DFT results

With HSE06 hybrid DFT, we obtain for Cl substituting for Te (site 6 of 6) in Cd3HgZn2Te6 in P1 (1 in 18) a calculated widest gap near the Fermi level of 1.266 eV and a calculated gap between filled and empty levels of 0.000 eV.

With DFT (PBEsol), we obtain for Y replacing Nb in trigonal LiNbO₃ (site fraction 1/8) a calculated widest gap near the Fermi level of 2.845 eV and a calculated gap between filled and empty levels of 0.000 eV. Measurements on undoped LiNbO3 (R3c) find an optical gap of 3.8 eV (single crystal, onset of fundamental absorption, approximate).

With B3PW91, we obtain for a neutral Se-on-S antisite (site 1 of 3) in Pb2SSe in Pm (24-atom cell) a calculated widest gap near the Fermi level of 1.008 eV and a calculated gap between filled and empty levels of 1.008 eV. In the lab, undoped PbS0.5Se0.5 (alloy, Fm-3m) shows a band gap of 0.33 eV (300 K).

With DD-r²SCANH, we obtain for a neutral interstitial H atom in Tl₂PtCl₅Br in #107 (calculated in a cell of 36 atoms) a calculated widest gap near the Fermi level of 2.780 eV, a calculated gap between filled and empty levels of 2.780 eV, a net spin moment of the cell of 1 μB and a largest spin moment on one atom of 0.547 μB.

Calculations on Ga replacing Ge in TiGeO₄ in #65 (site fraction 1/4) with HSE06 hybrid DFT yield a calculated widest gap near the Fermi level of 2.832 eV and a calculated gap between filled and empty levels of 0.000 eV.

Calculations on Sc replacing Ag in tetragonal AgInS₂ (site fraction 1/8) with DFT (PBEsol) yield a calculated widest gap near the Fermi level of 0.368 eV and a calculated gap between filled and empty levels of 0.000 eV. Measurements on undoped AgInS2 (chalcopyrite, I-42d) find a band gap of 1.9 eV (direct, at unspecified low temperature, electroreflectance).

With N12, we obtain for Cd replacing Cu in Cu₂ZnI₄ in #121 (site fraction 1/10) (remark: doubtful: the moment doesn't fit the electron count, so bands are partly filled on this k-mesh) a calculated widest gap near the Fermi level of 1.368 eV and a calculated gap between filled and empty levels of 0.000 eV. As measured, Cu2ZnI4 (I-42m) has a band gap of 3.1 eV (film, optical absorption).

With DFT-LDA, we obtain for K replacing Cs (10-fold site) in CsPH in #1 (site fraction 1/12) a calculated widest gap near the Fermi level of 1.756 eV and a calculated gap between filled and empty levels of 1.756 eV.

Calculations on Hg replacing Al (site 3 of 3) in InGaAl₃Sb₅ in #1 (site fraction 1/9) with HSE06 hybrid DFT yield a calculated widest gap near the Fermi level of 1.009 eV and a calculated gap between filled and empty levels of 0.000 eV.

With HSE06 hybrid DFT, we obtain for a neutral Te vacancy (site 2 of 3) in BeHg6Te7 in R3 (28-atom cell) a calculated widest gap near the Fermi level of 1.091 eV and a calculated gap between filled and empty levels of 1.091 eV.

With DFT-LDA, we obtain for B replacing Si (site 2 of 2) in PdSi₃P₄ in #121 (site fraction 1/12) a calculated widest gap near the Fermi level of 0.210 eV and a calculated gap between filled and empty levels of 0.000 eV.

With mTASK, we obtain for CdZn₂S₃ in #44 a calculated widest gap near the Fermi level of 3.509 eV and a calculated gap between filled and empty levels of 3.509 eV.

Calculations on InGaBAs₃ in #44 with evGW0@r²SCAN yield a calculated widest gap near the Fermi level of 0.494 eV and a calculated gap between filled and empty levels of 0.494 eV.

Calculations on Cd3Zn5S5Se3 in Pm with DD-RSH-CAM yield a calculated widest gap near the Fermi level of 2.603 eV and a calculated gap between filled and empty levels of 2.603 eV.

Calculations on Br substituting for Se in a sheet of NiSe2 (5.56% Br) with HSE06 hybrid DFT yield a calculated widest gap near the Fermi level of 0.305 eV, a calculated gap between filled and empty levels of 0.305 eV, a net spin moment of the cell of 1 μB and a largest spin moment on one atom of 0.858 μB.

Calculations on AlPS₄ in #12 with HISS yield a calculated widest gap near the Fermi level of 3.531 eV and a calculated gap between filled and empty levels of 3.531 eV.

Calculations on a neutral Mg-on-Zn antisite in MgZn2Te3 in I-4m2 (30-atom cell) with r²SCAN+D3(BJ)-ATM yield a calculated widest gap near the Fermi level of 2.220 eV and a calculated gap between filled and empty levels of 2.220 eV.

With HSE06 hybrid DFT, we obtain for neutral interstitial N in HC₂N₃ in #36 (calculated in a cell of 48 atoms) a calculated widest gap near the Fermi level of 2.344 eV, a calculated gap between filled and empty levels of 2.344 eV and a net spin moment of the cell of 1 μB.

Calculations on BaCa₂MgSi₂O₈ in #147 with HSE06 hybrid DFT yield a calculated widest gap near the Fermi level of 6.924 eV and a calculated gap between filled and empty levels of 6.924 eV.

With r2SCAN meta-GGA, we obtain for Cu replacing Ag in MgAg₂SiSe₄ in #121 (Cu doping level: 10%) a calculated widest gap near the Fermi level of 1.207 eV and a calculated gap between filled and empty levels of 1.207 eV.

Calculations on Pd replacing Cu in CaCu₂SiS₄ in #121 (site fraction 1/8) with DFT-LDA yield a calculated widest gap near the Fermi level of 1.419 eV and a calculated gap between filled and empty levels of 0.000 eV.

Calculations on Nb replacing Pt (site 2 of 2) in a sheet of HfPt₃Se₈ (site fraction 1/9) with GFN1-xTB (tight binding) (remark: doubtful) yield a calculated widest gap near the Fermi level of 0.338 eV.

Calculations on a neutral Ag vacancy defect (6-fold site) in CsAg₃Br₆ in #1 (calculated in a cell of 30 atoms) with r²SCAN0 (remark: doubtful: a hybrid seldom loses a moment, so this one has probably kept a false state from its start) yield a calculated widest gap near the Fermi level of 3.118 eV, a calculated gap between filled and empty levels of 0.000 eV, a net spin moment of the cell of 0.000 μB and a largest spin moment on one atom of 0.019 μB.

With DD-RSH-CAM, we obtain for Sn substituting for Si in Be2Si2P3As in C2 (1 in 16) a calculated widest gap near the Fermi level of 1.787 eV and a calculated gap between filled and empty levels of 1.787 eV.